Calculated properties

With rMS-RPBEl, we obtain for cubic YMg₂Sr [Fm3̄m] a volume of 33 Å³/atom. Calculations on MgZn2CdTe2Se2 [Pm] with PET-MAD-S 1.6+D3(BJ) (machine-learned potential) yield a volume of 28 Å³/atom. Calculations on orthorhombic FeF₄ [Cmmm] with rVV10 (remark: not the ground state) yield a volume of 13 Å³/atom. With r2SCAN, we obtain for rhombohedral IrLiSe₂ [R3̄m] (biaxial ε∥ = -1.5%, (112̄0) plane) a volume of 18 Å³/atom. Calculations on trigonal Ac₂AsH₂Br [P3̄m1] with r2SCAN yield a volume of 23 Å³/atom. With r2SCAN+D3(BJ)-ATM, we obtain for GeO2 [I-4m2] a volume of 17 Å³/atom. When GeO2 (P42/mnm) is measured, the volume is 9.23 Å³/atom (diffraction). Calculations on tetragonal Ga₂V₂Y [I4/mmm] (at p = 15 GPa) with AM05 yield a volume of 15 Å³/atom. With HISS, we obtain for cubic Co₃Si [Pm3̄m] (biaxial ε∥ = +0.75%, (111) plane) a volume of 12 Å³/atom. Calculations on rhombohedral SnLu₂N [R3̄m] with PBEsol yield a volume of 19 Å³/atom. With PBEsol, we obtain for monoclinic LaAcK₂Te₄ [P2/m] a volume of 39 Å³/atom. With vdW-DF2, we obtain for YRh2Ga2 [Fmmm] a volume of 19 Å³/atom. Calculations on rhombohedral Ga₂InB₂Sb₅ [R3m] with PBEsol yield a volume of 25 Å³/atom. Calculations on monoclinic InScS₃ [P2₁/m] with optB88-vdW yield a volume of 24 Å³/atom. Calculations on tetragonal Ag₂CdPt [P4mm] with PBEsol yield a volume of 17 Å³/atom. Calculations on tetragonal NiAgYB₂C [I4̄m2] with LAK yield a volume of 13 Å³/atom. Calculations on HfPtO4 [I41md] with r2SCAN yield a volume of 12 Å³/atom. Calculations on tetragonal Ti₂CO [I4₁/amd] with SG4 yield a volume of 10 Å³/atom. Calculations on cubic TiPbF₆ [Fm3̄m] with PBEsol yield a volume of 20 Å³/atom. With PBEsol, we obtain for tetragonal AlNiCaSi₂ [I4̄m2] a volume of 16 Å³/atom. Calculations on orthorhombic Cr₃MnW₂ [Amm2] with r2SCAN+rVV10 yield a volume of 13 Å³/atom. With MACE-MPA-0+D3(BJ) (machine-learned potential), we obtain for monoclinic In₂SeS [Cm] (ε_[010] = +2%, uniaxial) a volume of 25 Å³/atom. With SevenNet-0 (machine-learned potential), we obtain for LuAuOS [Cmme] a volume of 17 Å³/atom. With PET-OMAD-S (machine-learned potential), we obtain for rhombohedral Cu₅Pt₃ [R3̄m] a volume of 13 Å³/atom. Calculations on tetragonal MgCa₅ [P4/mmm] with OFR2 yield a volume of 38 Å³/atom.